First-principles data

When the (201) facet of orthorhombic Y$_4$InTe$_3$ (Cmmm) is calculated with r2SCAN+rVV10, the E$_{vac}$ − E$_F$ is 3.45 eV.
When the (2-1-13) facet of Chevrel phase LiMo$_6$S$_8$ is calculated with r2SCAN meta-GGA (remark: perhaps lowered by a distortion), the specific surface energy is 0.57 J m⁻².
When HgBeSi2N4 (I-4) is calculated with r2SCAN meta-GGA, the cell volume per atom is 10.3 Å³/atom.
We ran HSE06 hybrid DFT on HfGeTe4 (Cmc21) and found that its calculated lowest direct bandgap is 0.74 eV and its calculated E$_g$^SOC is 0.53 eV. Experiment gives it an optical gap of 0.6 eV (assuming an indirect gap, at room temperature, from a Tauc plot of absorption).